Simulation summary

Rb2AuBi (Cmcm) was studied in r2SCAN+rVV10, where its enthalpy of formation equals -0.48 eV atom⁻¹.
Within r2SCANh, BaTiS3 (Cc, monoclinic) is found to have a computed band-gap energy of 1.23 eV. Experiment gives BaTiS3 (hexagonal room-temperature phase, P63cm) a band gap of 0.3 eV (300 K, scanning tunnelling spectroscopy).
Within DFT (r2SCAN), Cr2CoGa (P21/m) is found to have a net magnetic moment μ of 0.00 μ_B/atom.
LiSiBO4 (Pc, monoclinic) was studied in DFT (r2SCAN), where its r2SCAN electronic dielectric constant equals 2.60.
Sr4TaV3O12 (Im-3m) was studied in DFT (r2SCAN) (remark: the magnetic order is undecided), where its largest site-resolved magnetic moment equals 1.14 μ_B and its spontaneous magnetization equals 0.00 T.
YPO4 (P-4m2, tetragonal) (spin polarisation off) was studied in DFT (r2SCAN), where its crystal density equals 3.20 g/cc and its atomisation energy per atom equals 6.25 eV atom⁻¹. Experimentally, YPO4 (xenotime, I41/amd) has a density of 4.277 g/cm³ (X-ray density).
Cu4Mo4S7 (Pc, monoclinic) (spin polarisation off) was studied in r2SCAN+rVV10, where its computed band-gap energy equals 0.00 eV.
Within DFT (r2SCAN), SrZnSn5 (P1, triclinic) is found to have a V/N of 32.2 Å³ per atom.
PtI2Br2 (Cmmm, orthorhombic) was studied in HSE06, with r2SCAN's spin-orbit correction, where its computed band gap Eg in the photovoltaic cell equals 0.93 eV.
Within DFT (r2SCAN), Y2Ge3N4 (P-3m1) is found to have a crystal density of 5.84 g/cc, a formation energy ΔEcp relative to the most competing phases of 503 meV per atom and an atomisation energy per atom of 4.77 eV atom⁻¹.
Within DFT (r2SCAN), Ca4AuSb3 (I-42d) is found to have a V/N of 28.7 Å³ per atom.
AlBO3 (Pbcn) was studied in hybrid DFT (HSE06), where its computed band-gap energy equals 8.01 eV.
Within DFT (r2SCAN), Mg7B (I4/mmm) is found to have an enthalpy of formation of 0.20 eV atom⁻¹.
Mn9Ir4Pd7 (P4mm, tetragonal) was studied in DFT (r2SCAN), where its shear modulus equals 85 GPa and its Young's modulus equals 217 GPa.
SrGePN3 (R-3m, rhombohedral) was studied in DFT (r2SCAN), where its crystal density equals 4.19 g/cc, its formation energy ΔEcp relative to the most competing phases equals 213 meV per atom and its atomisation energy per atom equals 4.57 eV atom⁻¹.
W2FeSn (Pmmm) was studied in DFT (r2SCAN), where its V/N equals 18.0 Å³ per atom.
Sb4Si2Te3 (P-3m1, trigonal) was studied in r2SCAN+D4, where its V/N equals 30.8 Å³ per atom.
Within r2SCAN+U, CoB2O4 (Cc) is found to have a shear modulus of 104 GPa and a Young's modulus of 261 GPa.
Within r2SCAN+rVV10, NbNiAs2 (Pnma, orthorhombic) (spin polarisation off) is found to have a crystal density of 7.97 g/cc, an atomisation energy per atom of 4.85 eV atom⁻¹ and a DOS at the Fermi level of 0.565 per eV per atom.
SrGeO2 (P4/n, tetragonal) was studied in DFT (r2SCAN), where its net magnetic moment μ equals 0.00 μ_B/atom.
CuGa2Si2 (R-3m) was studied in DFT (r2SCAN), where its crystal density equals 5.35 g/cc, its formation energy ΔEcp relative to the most competing phases equals 221 meV per atom, its atomisation energy per atom equals 3.62 eV atom⁻¹ and its DOS at the Fermi level equals 0.38 per eV per atom.
Within r2SCAN+rVV10, NiTiTe4 (P-3m1, trigonal) is found to have an enthalpy of formation of -0.54 eV atom⁻¹.
Within PBEsol+DMFT at 600 K with a fixed double counting, LaFe2Ge2 (I4/mmm, tetragonal) (double counting: fixed, bands: pbesol, kelvin: 600) is found to have a minimum of the magnetic-ion character at the VBM and at the CBM (DMFT, 0 if gapless or if the gap is set by a wide band) of 0.00 %.
Within DFT (r2SCAN), BaCo2NbN3 (I4/mmm, tetragonal) is found to have a computed band-gap energy of 0.00 eV.